DFT results

According to DFT-PBE, the (0001) surface of β-Ge3N4 (P63/m) (4.7 Å film) has an ionisation energy of 6.1 eV.

At the DFT-PBE level, a rutile GeO$_2$(100) slab (film thickness 11.2 Å) shows an ionisation energy of 8.3 eV.

In the lab, GeS (orthorhombic (GeS-type, Pnma)) shows an ionisation energy of 5.7 eV (photoemission). According to DFT-r2SCAN, an isolated sheet of orthorhombic GeS (2 ML) has an ionisation energy of 5.1 eV.

According to DFT-HSE06, an isolated sheet of HfSSe (P3m1, No. 156) (2 ML) (remark: doubtful) has an ionisation energy of 6.1 eV.

At the DFT-r2SCAN level, a B$_4$N$_3$P(010) slab (Cm, No. 8) (film thickness 5.5 Å) (remark: doubtful: the cells may differ in a second way, such as a distortion that only some of them made, so their differences needn't come from the stated change) shows an ionisation energy of 5.9 eV.

According to HSE06@PBE, a sheet of In3GaSe4 (Cm) (1 layer) (remark: doubtful) has an ionisation energy of 6.4 eV.

At the DFT-PBE level, an isolated sheet of Mg$_2$Sb$_2$SeS$_5$ (remark: doubtful) shows an ionisation energy of 6.2 eV.

At the r²SCAN+rVV10 level, the (100) facet of MgZn$_4$S$_5$ (magnesium zinc sulfide) (I-4, No. 82) (film thickness 8.6 Å) shows an ionisation energy of 6.3 eV.

In experiments on CuSbS2 (Pnma), the ionisation energy is 4.98 eV (XPS). At the DFT-r2SCAN level, a chalcostibite CuSbS$_2$(100) slab (Pnma, No. 62) (film thickness 15.0 Å) shows an ionisation energy of 5.1 eV.

At the DFT (LDA) level, a GaAlAsSb(11-20) slab (R3m, No. 160) (film thickness 6.2 Å) shows an ionisation energy of 5.0 eV.

According to DFT-PBEsol, the (11-20) facet of NaCrS$_2$ (sodium chromium sulfide) (P-3m1, No. 164) (film thickness 7.0 Å) has an ionisation energy of 4.1 eV.

According to HSE06@PBE, an isolated sheet of PbBr$_2$ (lead bromide) (Cmce, No. 64) (4 ML) has an ionisation energy of 7.4 eV.

At the HSE06@PBE level, a GeSiO$_4$(001) slab (P2$_1$, No. 4) (film thickness 21.1 Å) shows an ionisation energy of 9.5 eV.

According to vdW-DF-cx, a ferroelectric LiNbO$_3$(11-20) slab (R3c, No. 161) (film thickness 10.3 Å) has an ionisation energy of 7.0 eV.

According to rev-vdW-DF2, a sheet of WTeSe (C2/m) (1 layer) has an ionisation energy of 4.9 eV.

According to LAK, the (11-20) facet of GaAlP$_2$ (gallium aluminum phosphide) (R3m, No. 160) (film thickness 3.9 Å) has an ionisation energy of 6.2 eV.